{"formula": "Mg2Cu4SiGeS6Se2", "sg": "No. 8", "case": "under 15 GPa", "xc": "DFT (r2SCAN)", "calculated E_g (direct) [eV]": 1.296}
{"formula": "ZnSnO3", "sg": "No. 155", "expt.": "ZnSnO3 (R-3): optical gap 3.7 eV (at an unstated temperature, by optical absorption)", "xc": "DFT (r2SCAN)", "calculated E_g (direct) [eV]": 1.973}